Simulation summary

PBEsol gives orthorhombic BaCoSO (space group Cmcm) (spins ferromagnetic) a near-Fermi-level density of states (DOS, window half-width ≈ 0.4 eV) of 0.670 states/eV per atom and a largest local magnetic moment (spin contribution) of 2.197 Bohr magnetons. When BaCoSO (orthorhombic, BaZnSO type, Cmcm) is measured, the ordered moment is 3.017 μB (single crystal, for Co, 100 K, neutron Laue diffraction refinement).
HSEsol predicts that tetragonal Ba2Zn3As2O2 (space group I4/mmm) has a calculated lowest direct bandgap of 1.079 eV.
PBEsol gives a sheet of MoReSe4 (on the lattice of MoReS4) a work function φ of 4.2 eV.
WC predicts that alpha-quartz SiO2 (space group P3221) has a mean atomic volume of 12 Å³ per atom. When it is measured, the volume is 12.58 Å³/atom (298 K, diffraction).
PET-OMat-S (machine-learned potential) predicts that ceria (CeO2) (space group Fm-3m) (-1% uniaxial strain along [110]) (remark: without LO-TO splitting) has a highest optical phonon frequency at Γ of 421 cm^-1. Experiment gives unstrained CeO2 (cubic fluorite, Fm-3m) a highest zone-centre phonon of 464 cm⁻¹ (ceramic, 300 K, Raman scattering).
r2SCAN gives orthorhombic Na2Mg2CSe (space group Pmm2) (remark: doubtful: it includes the strain energy of another functional's geometry) a formation energy from the elements of -0.2 eV atom⁻¹.
BLYP gives rock-salt aluminium nitride a bulk modulus B0 of 224 GPa. Experiment gives it a bulk modulus of 295 GPa (powder, diamond anvil cell equation of state).
PBEsol predicts that a 2D form of lead monoselenide (-2% biaxial strain in its plane) has an ionization potential (IP) of 4.1 eV.
SevenNet-0 (machine-learned potential) gives trigonal In2AlBi3 (space group P3m1) a wavenumber of the lowest-lying optical phonon at the Brillouin zone centre (negative if imaginary) of 27.01 cm^-1.
WC gives tetragonal Cs2TaNbO6 (space group P4/mmm) a mean atomic volume of 14 Å³ per atom.
PBEsol gives trigonal CoAuCu2Sn4 (space group P3m1) (-1% uniaxial strain along [11-20]) a mean atomic volume of 19 Å³ per atom.
PBE predicts that MgZn4O5 (space group I-4m2) has a length of lattice vector a of 3.278 angstrom, a c-axis length of 22.98 angstrom, a theoretical density of 4.920 g cm⁻³, an average nearest-neighbor distance of 1.999 angstrom, a shortest center-to-vertex distance in the Zn coordination polyhedron of 2.005 angstrom and a maximum distance from Zn to its first-shell neighbors of 2.009 angstrom.
PBE0 predicts that cubic indium monoiodide (space group Fm-3m) has a calculated lowest direct bandgap of 2.380 eV.
MACE-MPA-0 (machine-learned potential) gives tetragonal sodium bismuth disulfide (space group I4_1/amd) (+1.2% uniaxial strain along [100]) an E_strain of 1.113 meV per atom and a σ_uniaxial (tensile > 0) of 1.214 GPa.
r²SCAN+D3(BJ) gives AlPS4 (space group I222) (+0.8% biaxial strain in the (001) plane) an E_strain of 0.558 meV per atom and a mean in-plane stress σ∥ (positive = tensile) of 0.494 GPa.
PBEsol gives 3R-calcium disilicide (started as R-3m (form 1)) a near-Fermi-level density of states (DOS, window half-width ≈ 0.2 eV) of 0.249 states/eV per atom, an average vF of 4.072 10⁵ m/s, a polarization-averaged intraband plasma energy of 2.423 eV, an intraband plasma frequency ωp (E ∥ c) of 2.911 eV, a direction-averaged ρλ of 37.72 10⁻¹⁶ Ω m² and an in-plane ρ0 × λ (⊥ c) of 39.22 10⁻¹⁶ Ω m².
rev-vdW-DF2 gives trigonal V2SeTe3 (space group P3m1) (on the lattice of Mo2SeTe3) a near-Fermi-level density of states (DOS, window half-width ≈ 0.2 eV) of 0.517 states/eV per atom, a spin polarization near EF of -23.20 % and a largest local magnetic moment (spin contribution) of 0.832 Bohr magnetons.
PBE gives zinc-blende germanium carbide a calculated bandgap of 1.7 eV.
PBEsol gives tetragonal Ba3HfTi2O9 (space group P4/mmm) (at 9 GPa) (remark: doubtful) a hole effective mass (harmonic mean over directions) of 1.100 m₀.
SevenNet-0 (machine-learned potential) predicts that rhombohedral HgZnSn2O6 (space group R3) (remark: without LO-TO splitting) has a highest optical phonon frequency at Γ of 564 cm^-1.
PBE predicts that a 2D form of gallium monotelluride has an ionization potential (IP) of 5.3 eV.
LDA gives orthorhombic BaSnZr2O6 (space group Pmm2) (-3.6% biaxial strain in the (010) plane) a calculated bandgap of 2.5 eV.
SevenNet-0 (machine-learned potential) gives trigonal NbSiC2 (space group P3m1) a bulk modulus B0 of 191 GPa.
optB88-vdW gives SbNbCl8 (space group Cmmm) a formation energy from the elements of -1.2 eV atom⁻¹.